Ta4Co7Ag in R-3m by MACE-MPA-0 (machine-learned potential) => Voigt–Reuss–Hill shear modulus 74.86 GPa, E_VRH 201.0 GPa, elastic stiffness constant C11 344.2 GPa, elastic stiffness constant C12 175.4 GPa, elastic stiffness constant C13 153.3 GPa, elastic stiffness constant C33 280.4 GPa
La5YSb6 in C2/m by r2SCAN meta-GGA => cell parameter a 7.966 Å, b-axis length 13.80 Å, c 7.967 Å, D_calc 6.091 g cm⁻³, nearest-neighbor distance averaged over all atoms 3.215 Å, lattice parameter β (conventional cell) 109.5 degrees
VMo2TaO8 in P3m1, no. 156 by r²SCAN-L => DOS within ~0.4 eV of EF 0.195 states/eV per atom, spin polarisation of the electronic states near the Fermi level -50.77 %, largest on-site spin moment 0.689 μ_B
IrCo3Ru in R3m, no. 160 by DFT (PBEsol) => spin polarisation of the electronic states near the Fermi level -12.74 %, largest on-site spin moment 1.524 μ_B
In4PAsSb2 in Aem2, no. 39, under 2 GPa by r2SCAN meta-GGA => cell parameter a 8.800 Å, b-axis length 8.776 Å, c 12.36 Å, D_calc 5.629 g cm⁻³, nearest-neighbor distance averaged over all atoms 2.625 Å, shortest As–X distance (X in the first shell) 2.611 Å
WSe2 in P-6m2, no. 187, shear strain of +3.6% between the [11-20] and [1-100] directions by r²SCAN+rVV10 (remark: doubtful) => me* 0.54 m₀
CdV2O4 in Cmcm by optPBE-vdW (remark: not the ground state) => DOS within ~0.4 eV of EF 0.471 states/eV per atom, spin polarisation of the electronic states near the Fermi level 22.99 %, largest on-site spin moment 0.483 μ_B [observed: CdV2O4 (I41/amd): ordered moment = 1.19 μB (powder, for V)]
EuGe2-type BaSi2, uniaxial [1-100] strain of -3% by WC => calculated VBM–CBM gap 0.00 eV [observed: unstrained BaSi2 (Pnma): band gap = 1.3 eV]
SnVPt2Se8 in P2/m, no. 10 by DFT (PBEsol) (remark: doubtful: it includes the strain energy of another functional's geometry) => formation energy from the elements -0.39 eV/atom
Co4P4Se3S in R3, no. 146 by HSE06 hybrid DFT => D_calc 6.217 g cm⁻³, nearest-neighbor distance averaged over all atoms 2.237 Å, cell parameter a 7.792 Å, c 9.579 Å, mean bond length between the Co site and its 6 nearest neighbours 2.302 Å
C14H4S12 in P-1, no. 2, under 6 GPa by HSE06+D3(BJ) => calculated VBM–CBM gap 1.46 eV
CoCu2Al4 in C2/m, no. 12, (001) plane strained biaxially by +3% by HISS => DOS within ~0.2 eV of EF 0.265 states/eV per atom, energy difference ΔE with respect to the unstrained lattice 5.377 meV per atom, mean in-plane normal stress in the tension-positive convention 1.030 GPa
TaRhPdZn in I-4m2 by r2SCAN meta-GGA => calculated VBM–CBM gap 0.00 eV
Sn4H8N2S2 in C2/c, no. 15, (001) plane strained biaxially by -2% by rVV10 => harmonic mean of the directional hole effective masses 1.879 m₀, energy difference ΔE with respect to the unstrained lattice 1.260 meV per atom, mean in-plane normal stress in the tension-positive convention -0.653 GPa
In2HfSiO7 in Cm, no. 8, uniaxial [001] strain of -0.8% by GW (G0W0@HSE06) => calculated minimum vertical band gap 5.232 eV
distorted-rutile NbO2 in I4_1/a, no. 88 by r²SCAN+SOC => calculated VBM–CBM gap 0.70 eV [observed: band gap = 0.88 eV]